Relaxed structures from a DFT study of Re on C's site in Si2CN4 (Aea2)

They can include metastable forms and reference structures, such as a clean host or a free molecule. Learned potentials proposed many of the starting structures, and made any amorphous part.

A periodic cell (11 C, 48 N, 1 Re and 24 Si atoms, charge -3), relaxed in r2SCAN with forces of up to 0.20 eV/Å left:
84
Lattice="10.9346 0 0 5.4673 -6.963 -7.2743 5.4673 6.963 -7.2743" pbc="T T T"
Re 12.058 0.001 -14.362
C 16.436 -0.073 -14.324
C 13.352 0.001 -12.706
N 13.714 -1.108 -12.063
N 13.583 1.193 -12.139
N 19.239 -1.226 -11.857
C 19.143 -0.019 -11.877
N 19.032 1.184 -11.825
Si 13.139 -4.166 -9.73
Si 10.413 -2.843 -9.724
Si 15.806 -2.766 -9.741
Si 11.427 2.812 -9.744
Si 16.95 2.81 -9.708
Si 14.176 4.089 -9.715
Si 8.688 4.335 -9.654
Si 7.663 -4.232 -9.609
N 10.869 -1.224 -9.528
C 10.978 -0.024 -9.524
C 16.344 0.028 -9.483
N 15.953 -1.107 -9.444
N 11.08 1.175 -9.442
N 16.751 1.16 -9.44
N 11.623 -3.827 -8.956
N 17.088 -3.588 -8.983
N 8.899 -3.125 -8.983
N 7.485 3.247 -8.953
N 12.93 3.172 -8.951
N 15.657 3.656 -8.953
N 10.224 3.773 -8.972
N 14.332 -3.215 -8.946
Si 11.477 -4.213 -7.279
Si 5.977 -3.913 -7.296
Si 8.788 -2.78 -7.307
Si 14.143 -2.809 -7.285
Si 7.657 2.811 -7.306
Si 13.104 2.802 -7.279
Si 15.878 4.013 -7.27
Si 10.375 4.091 -7.294
N 13.526 -1.232 -7.115
N 8.77 -1.106 -7.066
C 8.405 0.038 -7.127
C 13.538 -0.027 -7.111
N 8.089 1.193 -7.138
N 13.534 1.178 -7.051
N 5.556 5.532 -7.064
N 11.171 -5.848 -7.037
N 5.547 -5.488 -6.97
N 10.833 5.695 -7.002
N 8.873 3.742 -6.552
N 12.992 -3.844 -6.519
N 7.462 -3.483 -6.521
N 10.258 -3.265 -6.524
N 15.674 -2.934 -6.533
N 6.113 2.953 -6.532
N 11.59 3.113 -6.517
N 14.329 3.745 -6.515
Si 7.664 -4.196 -4.936
Si 10.388 -2.869 -4.855
Si 8.659 4.288 -4.907
Si 13.167 -4.143 -4.827
Si 4.914 -2.78 -4.827
Si 6.009 2.779 -4.834
Si 11.421 2.809 -4.818
Si 14.163 4.091 -4.831
N 10.785 -1.228 -4.617
C 10.895 -0.026 -4.604
N 10.988 1.179 -4.551
N 5.388 -1.198 -4.468
C 5.501 -0.002 -4.46
N 5.651 1.19 -4.386
N 6.128 -3.802 -4.139
N 11.624 -3.816 -4.111
N 8.87 -3.191 -4.113
N 3.39 -3.109 -4.078
N 12.963 3.097 -4.072
N 7.514 3.194 -4.115
N 4.77 3.76 -4.125
N 10.207 3.839 -4.138
C 8.224 -0.034 -2.21
N 8.048 1.159 -2.228
N 8.395 -1.227 -2.149
N 2.973 -1.022 -2.149
N 2.51 1.243 -1.743
C 2.424 -0.062 -1.416

A periodic cell (11 C, 48 N, 1 Re and 24 Si atoms, atomic moments summing to 0.7 μB), relaxed in r2SCAN with forces of up to 0.37 eV/Å left:
84
Lattice="10.9346 0 0 5.4673 -6.963 -7.2743 5.4673 6.963 -7.2743" pbc="T T T"
C 16.418 -0.011 -14.312
N 13.566 1.246 -11.969
C 13.669 0.046 -11.933
C 19.162 -0.024 -11.867
N 13.783 -1.154 -11.843
N 19.246 -1.23 -11.836
N 19.071 1.18 -11.831
Si 7.589 -4.187 -9.676
Si 13.142 -4.198 -9.708
Si 10.402 -2.897 -9.706
Si 15.814 -2.762 -9.693
Si 11.444 2.762 -9.709
Si 16.98 2.78 -9.706
Si 14.181 4.066 -9.697
Si 8.765 4.232 -9.672
C 10.909 -0.071 -9.487
N 11.097 1.121 -9.486
N 10.718 -1.262 -9.429
N 15.979 -1.108 -9.419
C 16.437 0.006 -9.446
N 16.901 1.118 -9.412
N 15.652 3.567 -8.963
N 11.63 -3.845 -8.949
N 17.082 -3.615 -8.911
N 8.907 -3.339 -8.941
N 14.339 -3.229 -8.937
N 12.953 3.113 -8.95
N 7.494 3.319 -8.935
N 10.249 3.734 -8.936
N 16.238 5.698 -7.418
Si 11.467 -4.169 -7.259
Si 8.792 -2.757 -7.307
Si 14.154 -2.83 -7.273
N 8.505 -1.097 -7.278
Si 13.119 2.781 -7.268
Si 7.689 2.89 -7.281
Si 15.845 4.045 -7.326
Si 10.426 4.141 -7.276
Si 6.032 -3.933 -7.22
C 8.296 0.086 -7.182
N 13.64 -1.237 -7.058
N 8.101 1.269 -7.052
N 11.013 -5.77 -6.97
C 13.59 -0.033 -7.047
N 13.528 1.17 -6.976
N 10.887 5.749 -7.041
N 5.852 -5.586 -6.763
N 12.994 -3.851 -6.514
N 7.525 -3.548 -6.484
N 10.284 -3.136 -6.525
N 15.681 -3.063 -6.506
N 11.611 3.145 -6.513
N 6.166 3.191 -6.52
N 14.342 3.758 -6.526
N 8.897 3.854 -6.518
Si 7.668 -4.092 -4.866
Si 6.013 2.821 -4.854
Si 13.166 -4.169 -4.83
Si 4.924 -2.786 -4.814
Si 10.423 -2.828 -4.832
Si 11.433 2.808 -4.84
Si 14.182 4.112 -4.845
Si 8.723 4.192 -4.841
C 5.507 0.005 -4.589
C 10.903 -0.007 -4.589
N 5.666 1.198 -4.586
N 10.968 1.198 -4.601
N 5.365 -1.188 -4.536
N 10.832 -1.211 -4.495
N 6.144 -3.791 -4.1
N 11.628 -3.836 -4.108
N 8.896 -3.165 -4.101
N 3.405 -3.135 -4.079
N 12.97 3.11 -4.089
N 7.522 3.189 -4.1
N 4.771 3.758 -4.111
N 10.246 3.828 -4.094
N 3.195 -1.043 -2.182
C 8.197 -0.072 -2.203
N 8.043 1.126 -2.222
N 8.364 -1.265 -2.125
N 1.974 1.061 -2.052
C 2.403 -0.165 -1.774
Re 11.473 0.207 -0.786

A periodic cell (11 C, 48 N, 1 Re and 24 Si atoms, charge -5), relaxed in r2SCAN with forces of up to 0.57 eV/Å left:
84
Lattice="10.9346 0 0 5.4673 -6.963 -7.2743 5.4673 6.963 -7.2743" pbc="T T T"
Re 20.783 -0.01 -14.387
C 16.361 0.094 -14.304
C 19.492 0.031 -12.742
N 19.258 -1.159 -12.192
N 19.121 1.116 -12.083
N 13.846 -1.154 -11.808
C 13.719 0.051 -11.836
N 13.608 1.258 -11.789
Si 7.673 -4.226 -9.756
Si 8.599 4.295 -9.767
Si 10.407 -2.81 -9.722
Si 15.885 -2.846 -9.703
Si 17.001 2.76 -9.728
Si 11.411 2.918 -9.699
Si 13.177 -4.295 -9.635
Si 14.231 4.283 -9.593
N 16.07 -1.176 -9.498
N 10.68 -1.132 -9.452
C 16.463 -0.039 -9.476
C 10.832 0.069 -9.509
N 10.99 1.268 -9.501
N 16.827 1.102 -9.372
N 12.938 3.223 -8.968
N 15.706 3.572 -8.958
N 10.19 3.922 -8.961
N 11.66 -3.71 -8.943
N 17.171 -3.646 -8.915
N 8.944 -3.282 -8.928
N 14.399 -3.236 -8.933
N 7.544 3.18 -8.928
Si 11.486 -4.046 -7.26
Si 8.79 -2.826 -7.271
Si 14.236 -2.807 -7.281
Si 7.734 2.8 -7.276
Si 13.065 2.809 -7.305
Si 15.903 3.912 -7.276
Si 10.382 4.223 -7.264
Si 6.03 -4.017 -7.249
C 13.511 -0.028 -7.157
N 13.166 1.119 -7.22
N 8.3 -1.196 -7.14
N 13.834 -1.182 -7.076
C 8.323 0.011 -7.115
N 8.335 1.216 -7.058
N 11.026 -5.67 -7.015
N 5.417 -5.541 -7.014
N 10.714 5.863 -6.975
N 5.423 5.47 -6.925
N 7.57 -3.746 -6.471
N 13.007 -3.732 -6.54
N 10.306 -3.047 -6.471
N 15.782 -2.961 -6.519
N 6.201 2.919 -6.511
N 11.587 3.227 -6.513
N 14.409 3.478 -6.511
N 8.867 3.853 -6.499
Si 13.213 -4.283 -4.889
Si 14.206 4.222 -4.934
Si 7.754 -4.042 -4.781
Si 4.928 -2.786 -4.818
Si 6.023 2.799 -4.806
Si 11.519 2.751 -4.805
Si 8.736 4.145 -4.805
Si 10.548 -2.648 -4.737
N 11.272 1.153 -4.485
N 5.27 -1.176 -4.408
C 5.434 0.017 -4.441
N 5.585 1.209 -4.422
N 11.072 -1.153 -4.343
N 11.656 -3.907 -4.135
N 6.191 -3.727 -4.101
N 3.453 -3.244 -4.107
N 7.54 3.153 -4.056
N 13.006 3.306 -4.104
N 4.812 3.823 -4.125
N 10.254 3.754 -4.096
N 8.938 -3.015 -4.048
C 11.63 -0.012 -3.991
C 12.865 -0.035 -2.88
N 2.416 -1.21 -2.571
N 2.38 1.097 -2.374
N 7.932 1.047 -2.146
N 8.514 -1.194 -1.652
C 8.538 0.135 -1.402

A periodic cell (23 C, 96 N, 1 Re and 48 Si atoms, charge +3), relaxed in r2SCAN with forces of up to 0.10 eV/Å left:
168
Lattice="0 -13.9259 0 0 0 -14.5487 10.9346 -6.963 -7.2743" pbc="T T T"
N 10.235 -17.214 -21.067
N 8.876 -7.9 -19.891
Si 8.849 -9.793 -19.476
Si 7.608 -17.938 -19.365
Si 10.419 -16.805 -19.397
C 8.383 -6.813 -19.415
N 10.815 -15.184 -19.229
N 7.958 -5.764 -19.099
C 10.93 -14.005 -19.046
N 7.516 -10.443 -18.661
N 10.308 -10.147 -18.684
N 6.126 -17.619 -18.621
N 8.89 -17.092 -18.641
Si 8.722 -16.641 -16.967
Si 7.698 -10.963 -16.992
Si 10.443 -9.727 -16.985
C 8.231 -13.798 -16.869
N 8.113 -12.598 -16.915
Si 4.883 -9.754 -16.942
N 10.773 -8.079 -16.908
Si 5.992 -4.105 -16.942
N 8.356 -14.998 -16.799
N 5.714 -5.765 -16.762
C 10.911 -20.819 -16.743
C 5.418 -6.935 -16.718
N 5.13 -8.106 -16.633
N 7.508 -17.615 -16.222
N 10.24 -16.995 -16.227
N 6.178 -10.665 -16.231
N 3.39 -10.262 -16.221
N 8.922 -10.033 -16.222
N 4.751 -3.179 -16.201
Si 0.473 -11.237 -14.567
Si 6.039 -11.112 -14.565
Si 7.685 -17.976 -14.545
Si 4.894 -16.738 -14.527
Si 10.4 -16.637 -14.546
Si 3.199 -9.987 -14.54
Si 8.749 -9.675 -14.538
Si 2.31 -4.403 -14.55
N 5.81 -12.775 -14.377
N 0.238 -1.617 -14.427
N 10.8 -15.026 -14.276
C 5.475 -13.934 -14.331
C 10.928 -13.829 -14.293
N 8.379 -8.055 -14.281
C 2.744 -7.206 -14.303
C 8.238 -6.857 -14.308
N 2.807 -5.999 -14.345
N 8.104 -5.661 -14.275
N 5.144 -15.092 -14.234
N 2.68 -8.408 -14.202
N 6.158 -17.666 -13.805
N 8.877 -16.974 -13.796
N 1.996 -11.047 -13.799
N 7.528 -10.654 -13.793
N 4.736 -10.257 -13.81
N 10.259 -10.033 -13.773
N 3.403 -3.313 -13.788
N 0.744 -4.22 -13.75
Si 4.89 -9.793 -12.164
Si 8.732 -16.644 -12.118
Si 2.179 -11.238 -12.072
Si 7.686 -11.013 -12.117
Si 10.454 -9.72 -12.095
Si 5.994 -4.136 -12.146
Si 3.242 -2.91 -12.123
N 5.201 -8.138 -11.982
C 5.447 -6.958 -11.951
Si 0.574 -4.318 -12.018
N 2.765 -15.231 -11.909
N 5.705 -5.779 -11.858
N 8.407 -15.015 -11.781
C 2.662 -14.035 -11.829
C 8.271 -13.815 -11.834
N 8.15 -12.611 -11.811
N 2.53 -12.841 -11.69
N 10.896 -8.139 -11.71
N 0.101 -5.858 -11.54
N 7.502 -17.642 -11.387
N 10.231 -17.095 -11.372
N 0.655 -10.83 -11.356
N 6.159 -10.681 -11.384
N 3.391 -10.201 -11.398
N 4.77 -3.192 -11.375
N 8.891 -9.979 -11.331
N 2.08 -3.909 -11.332
Si 7.606 -18.01 -9.741
Si 10.41 -16.869 -9.69
Si 4.924 -16.696 -9.717
Si 0.498 -11.069 -9.65
Si 5.98 -11.05 -9.724
Si 3.237 -9.761 -9.734
Si 8.839 -9.869 -9.643
N 2.879 -8.123 -9.553
N 7.926 -5.861 -9.612
Si 2.227 -4.146 -9.63
N 5.329 -15.069 -9.501
C 5.52 -13.879 -9.489
N 5.732 -12.69 -9.42
C 2.734 -6.935 -9.425
N 10.788 -15.29 -9.255
N 0.084 -12.669 -9.285
C 8.371 -6.906 -9.315
N 2.596 -5.748 -9.24
N 10.287 -10.455 -8.952
N 4.756 -10.108 -8.965
N 6.139 -17.684 -8.936
N 8.9 -17.262 -8.925
N 2.025 -10.696 -8.946
N 7.488 -10.609 -8.937
N 8.904 -7.997 -8.869
N 0.701 -3.716 -8.934
N 3.429 -3.115 -8.942
Si 8.734 -16.792 -7.275
Si 7.617 -11.143 -7.301
Si 2.188 -11.04 -7.27
Si 10.526 -10.283 -7.289
Si 4.914 -9.74 -7.291
Si 0.526 -4.063 -7.255
Si 3.264 -2.731 -7.273
Si 5.952 -4.094 -7.249
N 10.544 -19.85 -7.148
N 8.397 -15.15 -7.075
C 8.204 -13.961 -7.126
N 8.023 -12.766 -7.137
Re 9.828 -7.501 -7.12
N 2.891 -15.041 -7.011
C 2.726 -13.848 -7.026
N 2.562 -12.656 -6.978
N 5.36 -8.123 -7.043
C 5.454 -6.92 -7.047
N 0.118 -5.668 -6.971
N 5.609 -5.725 -6.992
N 8.958 -10.249 -6.579
N 7.499 -17.723 -6.504
N 0.67 -10.67 -6.536
N 6.158 -10.693 -6.528
N 3.414 -10.074 -6.526
N 2.057 -3.714 -6.535
N 4.779 -3.089 -6.5
Si 0.512 -11.08 -4.883
Si 2.233 -4.124 -4.884
Si 4.899 -16.635 -4.818
Si 6.005 -10.997 -4.836
Si 3.231 -9.747 -4.842
C 0.044 -13.904 -4.583
C 5.531 -13.824 -4.569
N 0.115 -12.706 -4.642
C 2.732 -6.939 -4.627
N 2.659 -5.735 -4.643
N 5.245 -14.997 -4.55
N 5.838 -12.653 -4.537
N 2.808 -8.14 -4.549
N 2.027 -10.756 -4.112
N 4.753 -10.089 -4.087
N 0.696 -3.828 -4.128
N 3.401 -3.137 -4.083
Si 2.206 -11.224 -2.469
Si 0.622 -4.356 -2.51
Si 3.223 -2.882 -2.389
N 2.593 -12.846 -2.27
N 0.293 -5.987 -2.333
C 2.663 -14.045 -2.184
C 0.071 -7.159 -2.19
N 2.713 -15.241 -2.035
N 0.658 -10.953 -1.692
N 2.074 -3.972 -1.665

A periodic cell (23 C, 96 N, 1 Re and 48 Si atoms, charge +1), relaxed in r2SCAN:
168
Lattice="0 -13.9259 0 0 0 -14.5487 10.9346 -6.963 -7.2743" pbc="T T T"
N 10.201 -16.8 -21.041
Si 7.693 -18.052 -19.391
Si 8.724 -9.732 -19.407
Si 10.355 -16.587 -19.324
C 8.213 -6.928 -19.15
C 10.899 -13.806 -19.081
N 8.298 -8.13 -19.116
N 8.12 -5.729 -19.113
N 10.682 -14.985 -18.931
N 7.528 -10.749 -18.666
N 10.245 -10.055 -18.658
N 6.164 -17.759 -18.644
N 8.856 -17.04 -18.617
Si 7.688 -11.114 -16.987
Si 4.923 -9.864 -16.987
Si 10.397 -9.733 -16.971
Si 6.033 -4.229 -16.977
Si 8.704 -16.737 -16.929
C 10.915 -20.845 -16.751
C 5.44 -7.044 -16.753
C 8.178 -13.937 -16.702
N 8.078 -12.736 -16.735
N 5.18 -8.221 -16.714
N 10.747 -8.111 -16.665
N 5.687 -5.865 -16.735
N 8.269 -15.137 -16.605
N 7.524 -17.768 -16.206
N 10.232 -17.078 -16.201
N 6.164 -10.78 -16.232
N 3.424 -10.31 -16.204
N 8.886 -10.134 -16.23
N 4.797 -3.274 -16.224
Si 4.97 -16.765 -14.561
Si 5.996 -11.119 -14.55
Si 3.3 -9.735 -14.566
Si 7.675 -18.106 -14.524
Si 10.401 -16.748 -14.523
Si 8.73 -9.804 -14.548
N 2.972 -8.082 -14.499
Si 2.216 -4.073 -14.546
N 5.37 -15.133 -14.404
C 5.475 -13.934 -14.363
Si 0.487 -10.823 -14.423
C 2.776 -6.893 -14.428
C 10.93 -13.94 -14.319
N 5.563 -12.733 -14.283
N 8.344 -8.189 -14.25
C 8.192 -6.994 -14.272
N 2.583 -5.707 -14.324
N 10.782 -15.133 -14.227
N 8.037 -5.799 -14.226
N 0.032 -12.454 -13.954
N 6.16 -17.727 -13.783
N 8.887 -17.125 -13.782
N 7.514 -10.79 -13.809
N 2.03 -10.56 -13.753
N 10.256 -10.159 -13.818
N 4.79 -10.123 -13.801
N 0.703 -3.692 -13.806
N 3.442 -3.115 -13.808
Si 8.73 -16.766 -12.111
Si 7.65 -11.139 -12.131
Si 2.183 -11.005 -12.096
Si 4.943 -9.758 -12.118
Si 10.416 -9.844 -12.14
Si 5.989 -4.131 -12.103
Si 0.54 -4.038 -12.127
Si 3.29 -2.73 -12.13
N 2.946 -15.019 -11.897
C 8.189 -13.953 -11.867
C 2.737 -13.831 -11.924
N 2.534 -12.642 -11.903
N 5.334 -8.137 -11.876
C 10.911 -7.032 -11.889
C 5.459 -6.939 -11.874
N 0.179 -5.665 -11.894
N 8.386 -15.141 -11.828
N 7.994 -12.764 -11.841
N 10.837 -8.234 -11.805
N 5.579 -5.741 -11.813
N 7.512 -17.725 -11.361
N 10.246 -17.145 -11.353
N 6.144 -10.745 -11.373
N 0.666 -10.622 -11.367
N 8.889 -10.182 -11.411
N 3.427 -10.08 -11.354
N 2.056 -3.683 -11.389
N 4.793 -3.123 -11.372
Si 7.66 -18.089 -9.687
Si 4.948 -16.726 -9.686
Si 10.359 -16.745 -9.691
Si 0.513 -11.057 -9.706
Si 5.975 -11.093 -9.691
Si 8.719 -9.808 -9.746
Si 3.258 -9.738 -9.675
Si 2.207 -4.098 -9.725
N 0.149 -12.69 -9.502
N 8.396 -8.169 -9.512
C 8.21 -6.978 -9.494
C 2.729 -6.925 -9.475
N 2.571 -5.731 -9.506
N 5.336 -15.11 -9.397
N 10.756 -15.135 -9.412
C 5.47 -13.913 -9.435
N 5.608 -12.715 -9.408
N 2.884 -8.118 -9.388
N 8.034 -5.787 -9.424
N 7.493 -10.723 -8.96
N 10.209 -10.254 -8.992
N 0.689 -3.754 -8.977
N 3.426 -3.154 -8.954
N 6.148 -17.726 -8.944
N 8.862 -17.097 -8.93
N 2.032 -10.721 -8.948
N 4.768 -10.118 -8.931
N 10.88 -8.121 -7.459
Si 8.658 -16.641 -7.277
Si 2.183 -11.137 -7.285
Si 7.682 -11.047 -7.286
Si 10.405 -9.785 -7.35
Si 0.532 -4.159 -7.313
Si 6.015 -4.166 -7.27
Si 3.269 -2.84 -7.273
Si 4.914 -9.79 -7.249
N 8.117 -15.053 -7.108
C 8.137 -13.847 -7.075
N 0.141 -5.781 -7.073
N 2.893 -15.152 -6.952
C 2.711 -13.962 -7.035
N 2.524 -12.772 -7.048
N 8.152 -12.644 -6.987
C 5.465 -6.98 -6.996
N 5.699 -5.798 -6.989
N 5.231 -8.162 -6.935
N 8.897 -10.042 -6.553
N 2.053 -3.835 -6.553
N 7.523 -17.686 -6.514
N 0.681 -10.774 -6.507
N 6.162 -10.744 -6.527
N 3.407 -10.206 -6.503
N 4.784 -3.215 -6.531
Si 4.954 -16.8 -4.861
Si 6.02 -11.147 -4.863
Si 2.208 -4.241 -4.893
Si 0.496 -11.177 -4.849
Si 3.239 -9.877 -4.827
N 2.587 -5.874 -4.655
N 5.295 -15.17 -4.567
C 5.49 -13.98 -4.629
N 0.065 -12.792 -4.61
N 5.673 -12.787 -4.622
C 2.693 -7.075 -4.611
N 2.792 -8.276 -4.503
N 2.033 -10.899 -4.063
N 4.764 -10.228 -4.102
N 0.697 -3.873 -4.131
N 3.434 -3.278 -4.128
Si 3.332 -2.925 -2.473
N 3.142 -15.1 -2.355
Si 2.126 -11.153 -2.378
Si 0.55 -4.18 -2.45
C 2.683 -14.024 -2.213
C 0.077 -6.995 -2.166
N 0.355 -5.823 -2.129
N 2.064 -12.942 -1.98
N 2.03 -3.68 -1.676
N 0.638 -10.746 -1.605
Re 0.511 -13.532 -0.677

A periodic cell (24 C, 96 N and 48 Si atoms), relaxed in r2SCAN:
168
Lattice="0 -13.9259 0 0 0 -14.5487 10.9346 -6.963 -7.2743" pbc="T T T"
C 10.921 -20.858 -21.589
N 10.766 -8.127 -21.603
N 10.241 -17.062 -21.073
Si 7.676 -18.07 -19.398
Si 10.389 -16.714 -19.392
Si 8.727 -9.776 -19.4
C 10.926 -13.896 -19.16
C 8.208 -6.959 -19.157
N 10.733 -15.086 -19.104
N 8.34 -8.156 -19.12
N 8.078 -5.762 -19.131
N 7.517 -10.756 -18.653
N 10.244 -10.123 -18.651
N 8.878 -17.089 -18.644
Si 8.725 -16.748 -16.963
Si 7.675 -11.115 -16.977
Si 4.934 -9.81 -16.981
Si 10.399 -9.77 -16.973
Si 6.005 -4.17 -16.974
C 10.927 -20.876 -16.746
N 8.333 -15.132 -16.669
C 8.198 -13.935 -16.727
N 8.063 -12.737 -16.721
N 5.297 -8.182 -16.724
N 10.762 -8.144 -16.699
C 5.473 -6.99 -16.745
N 5.65 -5.798 -16.706
N 7.517 -17.734 -16.222
N 10.246 -17.097 -16.221
N 6.156 -10.768 -16.228
N 3.421 -10.167 -16.228
N 8.887 -10.142 -16.225
N 4.784 -3.206 -16.228
Si 4.946 -16.753 -14.557
Si 3.265 -9.773 -14.559
Si 7.67 -18.085 -14.544
Si 10.402 -16.754 -14.542
Si 0.522 -11.082 -14.538
Si 5.994 -11.114 -14.549
Si 8.732 -9.794 -14.547
Si 2.205 -4.13 -14.544
N 5.345 -15.13 -14.321
N 10.781 -15.135 -14.251
C 5.473 -13.931 -14.325
N 5.602 -12.733 -14.27
N 8.362 -8.17 -14.27
N 2.905 -8.139 -14.337
C 8.201 -6.976 -14.299
C 2.738 -6.945 -14.323
N 2.571 -5.752 -14.251
N 8.041 -5.782 -14.266
N 0.138 -12.701 -14.242
N 6.155 -17.723 -13.799
N 8.887 -17.115 -13.798
N 7.513 -10.764 -13.803
N 2.039 -10.719 -13.796
N 10.248 -10.159 -13.801
N 4.778 -10.137 -13.805
N 0.691 -3.751 -13.802
N 3.428 -3.159 -13.804
Si 8.733 -16.757 -12.124
Si 2.198 -11.078 -12.122
Si 7.662 -11.12 -12.126
Si 4.939 -9.775 -12.128
Si 10.408 -9.808 -12.124
Si 0.536 -4.114 -12.129
Si 5.992 -4.142 -12.121
Si 3.274 -2.79 -12.13
N 2.921 -15.086 -11.872
N 8.367 -15.132 -11.856
C 2.742 -13.894 -11.892
C 8.193 -13.94 -11.885
N 2.564 -12.703 -11.853
N 8.016 -12.748 -11.853
N 5.332 -8.154 -11.872
C 5.466 -6.956 -11.886
C 10.931 -6.989 -11.89
N 0.183 -5.744 -11.88
N 10.792 -8.186 -11.849
N 5.6 -5.759 -11.838
N 7.511 -17.72 -11.376
N 10.247 -17.121 -11.375
N 6.149 -10.75 -11.376
N 0.683 -10.712 -11.377
N 8.89 -10.16 -11.381
N 3.421 -10.115 -11.374
N 2.048 -3.746 -11.38
N 4.783 -3.16 -11.374
Si 7.666 -18.081 -9.701
Si 10.395 -16.753 -9.701
Si 4.94 -16.74 -9.695
Si 0.53 -11.092 -9.706
Si 5.996 -11.105 -9.698
Si 3.267 -9.767 -9.694
Si 8.734 -9.792 -9.708
Si 2.203 -4.127 -9.71
C 5.468 -13.924 -9.451
C 10.929 -13.933 -9.454
N 0.159 -12.72 -9.458
C 8.197 -6.973 -9.473
C 2.738 -6.949 -9.47
N 2.574 -5.756 -9.472
N 5.32 -15.119 -9.416
N 10.739 -15.123 -9.438
N 5.615 -12.727 -9.423
N 8.359 -8.167 -9.449
N 2.901 -8.143 -9.41
N 8.035 -5.78 -9.439
N 6.153 -17.718 -8.95
N 8.883 -17.117 -8.95
N 7.515 -10.753 -8.954
N 2.044 -10.738 -8.954
N 10.249 -10.146 -8.957
N 0.688 -3.773 -8.957
N 4.781 -10.134 -8.947
N 3.422 -3.171 -8.949
Si 8.72 -16.737 -7.279
Si 2.198 -11.12 -7.283
Si 7.68 -11.104 -7.278
Si 4.934 -9.796 -7.266
Si 10.402 -9.76 -7.286
Si 0.533 -4.155 -7.286
Si 6.004 -4.16 -7.275
Si 3.267 -2.831 -7.27
N 2.905 -15.134 -6.975
N 8.3 -15.12 -7.037
C 2.732 -13.943 -7.041
C 8.197 -13.918 -7.048
N 2.56 -12.751 -7.047
N 8.093 -12.717 -6.998
N 5.288 -8.173 -6.967
C 0.002 -6.978 -7.043
C 5.471 -6.982 -7.025
N 0.159 -5.783 -7.05
N 5.655 -5.791 -7.021
N 7.516 -17.717 -6.526
N 0.685 -10.767 -6.527
N 6.159 -10.767 -6.53
N 3.42 -10.169 -6.52
N 8.888 -10.119 -6.531
N 2.046 -3.803 -6.53
N 4.781 -3.202 -6.524
Si 0.524 -11.132 -4.852
Si 6.007 -11.131 -4.855
Si 2.203 -4.176 -4.856
Si 4.936 -16.772 -4.849
Si 3.26 -9.817 -4.843
N 5.3 -15.146 -4.574
C 5.479 -13.955 -4.616
N 0.136 -12.755 -4.596
N 5.66 -12.763 -4.597
N 2.877 -8.195 -4.561
C 2.731 -6.999 -4.617
N 2.584 -5.803 -4.612
N 6.156 -17.737 -4.101
N 2.041 -10.788 -4.097
N 4.778 -10.179 -4.104
N 0.689 -3.82 -4.103
N 3.42 -3.21 -4.103
Si 2.192 -11.129 -2.417
Si 0.536 -4.156 -2.42
Si 3.273 -2.838 -2.431
N 2.929 -15.133 -2.176
C 2.729 -13.945 -2.183
N 2.527 -12.758 -2.13
N 0.182 -5.78 -2.134
N 0.682 -10.745 -1.67
N 2.049 -3.787 -1.674
